Calculated properties

## NbZrTi2O8 in Imm2
DFT (PBE) results
remark: doubtful
DOS within ~0.4 eV of EF: 0.340 states/eV per atom
spin polarization P close to the Fermi level: 46.02 %

## alpha-B2O3
PET-OMAD-S (machine-learned potential) results
cell volume per atom: 9.1 Å^3/atom
experimental value: volume 9.05 Å³/atom (diffraction)

## Ba2TiPbO6 in P4/mmm, under 15 GPa pressure
revPBE results
calculated bandgap energy: 0.74 eV

## AuScCl4 in C2/m
DFT-LDA results
remark: doubtful: it includes the strain energy of another functional's geometry
enthalpy of formation: -1.69 eV/atom

## Pb4TeSe3 in Pm-3m, -3.6% uniaxial strain along [111]
DFT (PBEsol) results
E(ε) − E(0): 4.592 meV per atom
uniaxial stress σ (positive in tension): -1.418 GPa

## GeSi2N4 in Pm, [010] axis strained uniaxially by +2%
GFN1-xTB (tight binding) results
E(ε) − E(0): 4.245 meV per atom
uniaxial stress σ (positive in tension): 5.762 GPa

## rutile VO2
PET-OMat-S (machine-learned potential) results
remark: doubtful: it relaxed to a cell whose proportions differ from the given one's by over 8%
cell volume per atom: 10.3 Å^3/atom
experimental value: volume 9.77 Å³/atom (diffraction)

## rocksalt LiF
DFT (PBE) results
crystallographic density Dx: 2.577 g/cm^3
average nearest-neighbor distance: 2.029 Å
lattice constant a: 4.059 Å
⟨dNN⟩ (Li site, 6-fold coordination): 2.029 Å
experimental value: density 2.6 g/cm³ (single crystal, 293 K), a = 4.028 Å (single crystal, from 2d of (200))

## orthorhombic perovskite BaTiO3, +0.75% (010) biaxial strain
DFT (PBEsol) results
lattice constant a: 3.984 Å
length of lattice vector b: 5.637 Å
c: 5.715 Å
crystallographic density Dx: 6.034 g/cm^3
average nearest-neighbor distance: 2.074 Å
d_min(Ba–first shell): 2.769 Å
experimental value: BaTiO3 (Amm2): a = 3.986, b = 5.674, c = 5.69 Å (diffraction, on the paper's own axes); unstrained BaTiO3 (P4mm): density 6.02 g/cm³ (300 K)

## TiZr2N3 in P-3m1
PET-OMat-S (machine-learned potential) results
enthalpy of formation: -1.77 eV/atom

## Zn3BiPAs2 in P-6m2
PET-MAD-S 1.6 (machine-learned potential) results
cell volume per atom: 26.4 Å^3/atom

## Zr2FeSe2S2 in Cm
DFT (PBE) results
lattice constant a: 13.95 Å
length of lattice vector b: 3.725 Å
c: 6.471 Å
crystallographic density Dx: 5.092 g/cm^3
average nearest-neighbor distance: 2.413 Å
angle between the a and c axes of the conventional cell: 116.7 deg

## MoReS6 in P4/m, under 4 GPa pressure
DFT (PBEsol) results
relative volume change: -2.939 %

## Al4GeO8 in C2/m
DFT (PBE) results
crystallographic density Dx: 3.860 g/cm^3
average nearest-neighbor distance: 1.813 Å
lattice constant a: 11.84 Å
length of lattice vector b: 2.947 Å
c: 9.236 Å
angle between the a and c axes of the conventional cell: 124.5 deg
experimental value: Al4GeO8 (phase not stated): density 3.63 g/cm³

## MnPbSnO5 in C2/m
r2SCAN meta-GGA results
calculated k-mesh bandgap (can be wider than the actual bandgap, values under 0.1 eV given as 0): 0.84 eV

## RbSO2F in P21/m, +1% biaxial strain in the (001) plane
HSE06@PBE results
calculated Eg^dir: 5.745 eV

## Au3NbSe4 in P-43m
DFT (PBEsol) results
remark: without LO-TO splitting
highest optical phonon frequency at Γ: 257 cm⁻¹

## CoAg2Al3 in P3m1
DFT (PBE) results
cell volume per atom: 15.4 Å^3/atom

## Sr2RuNbO6 in I4/m, +0.8% (001) biaxial strain
DFT (PBEsol) results
(001) out-of-plane strain: -0.514 %

## As2Se3, two-dimensional structure
DFT (PBE) results
calculated bandgap energy: 0.68 eV

## CaSc2SnO6 in R-3
DFT (PBE) results
second-order elastic constant C13: 59.90 GPa
second-order elastic constant C33: 208.0 GPa
second-order elastic constant C44: 53.95 GPa
Poisson's ratio νH in the Hill approximation: 0.270
polycrystalline longitudinal elastic wave velocity vl: 7.105 km/s
polycrystalline transverse sound velocity: 3.989 km/s

## Fe3TlSe3 in P63/m, no spin
DFT-LDA results
DOS within ~0.4 eV of EF: 1.304 states/eV per atom

## MoIr in P-6m2
rSCAN results
enthalpy of formation: -0.21 eV/atom

## orthorhombic PbCl2, +4.5% (001) biaxial strain
GLLB-SC results
calculated Eg^dir: 6.343 eV
experimental value: unstrained PbCl2 (orthorhombic, Pnma): band gap 4.86 eV (5 K, from n=1 and n=2 excitons, assumed hydrogenic, exciton series)